{"formula": "monoclinic Ca2CdAs2", "sg": "Cm", "case": "(010) slab", "xc": "RPBE", "non-dissociative CO2 adsorption energy with the RPBE functional [eV]": -1.91}
{"formula": "cubic Pu3InN", "sg": "Pm-3m", "case": "(111) slab", "xc": "RPBE", "non-dissociative N2 adsorption energy with the RPBE functional [eV]": -0.53}
{"formula": "Ac3CoO6", "sg": "Cmc21", "xc": "r2SCAN+U", "remark": "the magnetic order is undecided", "net magnetization [Bohr magnetons per atom]": 0.4}
{"formula": "CaNi2As2", "sg": "I4/mmm", "xc": "r2SCAN", "volumetric mass density [g/cm^3]": 6.25, "energy above the convex hull of competing phases [meV/atom]": -20, "E_coh per atom [eV atom⁻¹]": 4.15, "density of states at the Fermi level [per eV per atom]": 0.46}
{"formula": "double perovskite Pb2MgTeO6", "sg": "Fm-3m", "case": "(110) slab", "xc": "HSE06, as a correction to r2SCAN", "remark": "about 1.2 eV less on a face of like energy; the crystal distorts in a learned potential", "HSE06 electron affinity [eV]": 2.76, "ionization potential from the HSE06 hybrid functional [eV]": 6.98}
{"formula": "rhombohedral Bi2MgTe4", "sg": "R-3m", "case": "(0001) slab", "xc": "r2SCAN", "surface energy σ [J m⁻²]": 0.0}
{"formula": "monoclinic Zn8PdSc15O32", "sg": "C2/m", "xc": "HSE06", "formation energy [eV atom⁻¹]": -2.9}
{"formula": "HfWTc2", "sg": "Fm-3m", "xc": "r2SCAN", "shear modulus G [GPa]": 128, "Young's modulus [GPa]": 331}
{"formula": "tetragonal YZr2Ga", "sg": "P4/mmm", "case": "(111) slab", "xc": "r2SCAN+rVV10", "E_vac − EF [eV]": 3.7}
{"formula": "monoclinic CrP4", "sg": "C2/c", "xc": "PBEsol", "bulk modulus [GPa]": 139, "experiment": "bulk modulus = 132.3 GPa (powder, X-ray diffraction in a diamond anvil cell)"}
{"formula": "wurtzite-derived Zn2PN3", "xc": "r2SCAN", "formation energy [eV atom⁻¹]": -0.5}
{"formula": "ZnAlAsS", "sg": "R3m", "xc": "HSE06", "theoretical direct gap Eg^dir [eV]": 2.22, "volumetric mass density [g/cm^3]": 3.85, "energy above the convex hull of competing phases [meV/atom]": 2}
{"formula": "A7 P", "xc": "vdW-DF3-opt2", "particle elongation (Gibbs–Wulff construction)": 1, "ECS flatness": 2.12, "dominant facet family's share of the equilibrium crystal shape (ECS) area [%]": 38, "area-averaged γ of the equilibrium crystal shape (ECS) [J m⁻²]": 0.48, "5 nm particle formation energy [eV atom⁻¹]": 0.080, "degree of sphericity of the equilibrium crystal habit": 0.83}
{"formula": "Rb2NaYCl6", "sg": "Fm-3m", "xc": "r2SCAN", "shear modulus G [GPa]": 12, "Young's modulus [GPa]": 31}
{"formula": "orthorhombic WNi3", "sg": "Pmmn", "xc": "r2SCAN", "net magnetization [Bohr magnetons per atom]": 0.0}
{"formula": "triclinic KAg7Cd4Si4S16", "sg": "P1", "xc": "r2SCANh", "theoretical energy gap [eV]": 2.2}
{"formula": "trigonal Li3LaP2", "sg": "P-3m1", "case": "gap: G0W0, wavelength: 589, thickness: 500", "xc": "r2SCAN with independent particles and G0W0's gap", "spread in the absorption edge across light polarizations [eV]": 0.02, "absorption coefficient at 589 nm [per μm]": 18.31, "theoretical maximum solar cell efficiency for a film 500 nm thick [%]": 18.3, "IPA optical dielectric constant": 9.69}
{"formula": "Li2SrSnS4", "sg": "I-42m", "xc": "r2SCAN+U ΔSCF, scaled to measurement", "estimated lowest 4f→5d absorption energy of Ce³⁺ [eV]": 3.31}
{"formula": "rhombohedral RbSbF6", "sg": "R-3", "xc": "DD-r2SCANH with spin-orbit coupling", "DD-r²SCANH Eg(min. direct) − Eg(fundamental) [eV]": 0.09}
{"formula": "211 MAX phase Ta2AlC", "case": "(10-10) slab", "xc": "r2SCAN", "E_vac − EF [eV]": 4.0}
{"formula": "monoclinic Cu3In2GaSe6", "sg": "C2", "xc": "HSEsol", "theoretical direct gap Eg^dir [eV]": 0.99, "volumetric mass density [g/cm^3]": 5.78, "energy above the convex hull of competing phases [meV/atom]": 3}
{"formula": "orthorhombic Pr3Pd6Sb5", "sg": "Pmmn", "xc": "r2SCAN", "shear modulus G [GPa]": 33, "Young's modulus [GPa]": 89}
{"formula": "cubic Ti3InO", "sg": "Pm-3m", "case": "(221) slab", "xc": "r2SCAN", "E_vac − EF [eV]": 3.9}
{"formula": "tetragonal Y2Pt2In", "sg": "P4/mbm", "case": "V(Y)×, Y-rich growth conditions", "xc": "r2SCAN", "ΔEf [eV]": 4.0}
{"formula": "ottemannite (Sn2S3)", "xc": "r2SCAN", "formation energy [eV atom⁻¹]": -0.5, "experiment": "formation enthalpy = -263.59 kJ/mol (298 K)"}
{"formula": "tetragonal TaZn8GaSi6Sb16", "sg": "I-4", "case": "without spin polarization", "xc": "HSEsol", "volumetric mass density [g/cm^3]": 5.51}
{"formula": "monoclinic Ca2ZnO3", "sg": "C2/c", "xc": "HSEsol", "theoretical direct gap Eg^dir [eV]": 4.33, "volumetric mass density [g/cm^3]": 4.11, "energy above the convex hull of competing phases [meV/atom]": 106}
{"formula": "Ga3SiCN3", "sg": "Pm", "xc": "HSE06", "theoretical direct gap Eg^dir [eV]": 1.57, "theoretical fundamental gap including spin–orbit effects [eV]": 1.57}
{"formula": "perovskite LuCrO3", "case": "(100) slab, on: cation", "xc": "r2SCAN+U", "cation-site CO adsorption energy [eV]": -0.73}
{"formula": "cubic Ir7Zn", "sg": "Fm-3m", "xc": "r2SCAN", "lowest E_f (antisite pair) [eV]": 0.46}
{"formula": "monoclinic HgZn2Se3", "sg": "Cc", "case": "N(Se)", "xc": "a hydrogen-like model (on r2SCAN+rVV10's band mass)", "remark": "a hydrogen-like estimate", "acceptor CTL w.r.t. VBM [eV]": 0.04, "depth of the deepest CTL from the closest band edge [eV]": 0.04}
{"formula": "KLi2SbS4", "sg": "I-42m", "xc": "r2SCAN+rVV10", "volumetric mass density [g/cm^3]": 2.68, "energy above the convex hull of competing phases [meV/atom]": -12, "E_coh per atom [eV atom⁻¹]": 3.44}